Simulation summary

CoF3 [I41/a, No. 88] by r2SCAN+U -> lead of parallel spins over the best other order -95 meV per magnetic atom
Ir3S8 [R-3, No. 148] by r²SCAN -> shear modulus 89 GPa, Young's modulus 216 GPa
NaTaB2O6 [R-3, No. 148] by HSE -> formation energy -2.63 eV/atom
beta-SnCsBr3 by HSE -> calculated band gap 0.92 eV
GaNiCo2 [I4/mmm, No. 139] by r²SCAN -> largest atomic moment 1.86 μB, magnetisation 1.00 T, size of the spin polarisation at Fermi level 57 %, lead of parallel spins over the best other order 46 meV per magnetic atom
Cr2MnSe4 [Fd-3m, No. 227] by r²SCAN -> volume 21.6 Å³/atom
HgSr [Pm-3m, No. 221] by r²SCAN -> density 7.66 g/cm³, energy above competing phases -72 meV/atom, cohesive energy 1.71 eV/atom, states at Fermi level 0.62 per eV per atom
lonsdaleite Ge by r2SCAN+rVV10 -> formation energy 0.02 eV/atom
CdTe by QSGW with the vertex -> band gap by QSGW with the vertex 1.94 eV, least direct gap by QSGW with the vertex 1.94 eV; vs experiment: band gap 1.5 eV (bulk), band gap 1.44 eV (298 K)
AuCu3-type In3Tm by GGA-PBE -> bulk modulus 55 GPa
Rb2SbBrCl4 [Cm, No. 8] by r2SCAN+rVV10 -> net magnetic moment 0.00 μB/atom
LuGaO3 [Pnma] by HSE -> calculated least direct gap 4.69 eV
Fe2LaP2 [I4/mmm, No. 139] by GGA-PBE -> net magnetic moment 0.00 μB/atom
Li2MnO2 [P-3m1] by r²SCAN -> density 3.69 g/cm³, energy above competing phases 39 meV/atom, cohesive energy 4.34 eV/atom
Ga6FeMnN8 [P3m1, No. 156] by r²SCAN -> density 5.77 g/cm³, energy above competing phases 112 meV/atom, cohesive energy 4.42 eV/atom, states at Fermi level 0.13 per eV per atom
AuFr2Br5 [P4/mmm, No. 123] by r²SCAN (remark: the magnetic order is undecided) -> net magnetic moment 0.00 μB/atom
OsRbO3F3 [R3, No. 146] by r²SCAN -> calculated band gap 3.08 eV
Zn4Cu2PtRh [I4/mmm, No. 139] by r²SCAN -> bulk modulus 159 GPa
Rb3MnFeSe4 [Cmm2] by HSE -> calculated least direct gap 2.20 eV
SnCaO3 [R-3, No. 148] by r2SCANh -> calculated band gap 4.72 eV; vs experiment: band gap 4.4 eV (powder, optical absorption)
Ti2GaNaO6 [Pmm2, No. 25] by r²SCAN -> calculated band gap 3.24 eV
CuCr2O4 [I41/amd] by r2SCAN+U -> largest atomic moment 2.40 μB, magnetisation 0.82 T; vs experiment: ordered moment 2.61 μB (for Cr, the total of its ferrimagnetic and antiferromagnetic components, at 2 K, by neutron diffraction, on a powder), saturation moment per atom 0.071 μB (tetragonal spinel (c/a < 1), approximate)
HgPd2Sb2 [Pmmn, No. 59], no spin by r2SCAN+rVV10 -> volume 21.5 Å³/atom
OsV2 [I4/mmm, No. 139] by GGA-PBE -> density 11.95 g/cm³, energy above competing phases -32 meV/atom, cohesive energy 6.74 eV/atom, states at Fermi level 0.66 per eV per atom
CrClF2 [P42/mnm, No. 136] by r2SCAN+U -> formation energy -2.44 eV/atom
K2SnS3 [C2/m] by r²SCAN -> net magnetic moment 0.00 μB/atom
2H-WTe2 [P63/mmc] by r2SCAN+D4 -> calculated band gap 1.13 eV; vs experiment: WTe2 (6-layer polytype, Pmn21): band gap 0.03 eV (film, doped, 2 layers, 10 K, ARPES)
Na2CoGeO4 [Pmn21] by r2SCAN+U -> density 3.77 g/cm³, energy above competing phases 28 meV/atom
K4Sc5S10 [C2/m] by r²SCAN -> volume 24.0 Å³/atom
YAlO3 [Pnma] by HSE -> calculated band gap 7.43 eV
TlLiO2 [I41/amd, No. 141], compare: structure by RPBE -> volume in RPBE 12.97 Å³ per atom, formation energy in RPBE -0.943 eV per atom
MnCl2 [Pn-3m, No. 224] by r2SCAN+U+rVV10 -> formation energy -1.45 eV/atom; vs experiment: MnCl2 (R-3m): formation enthalpy -112 kcal/mol, or -1.619 eV/atom (298 K)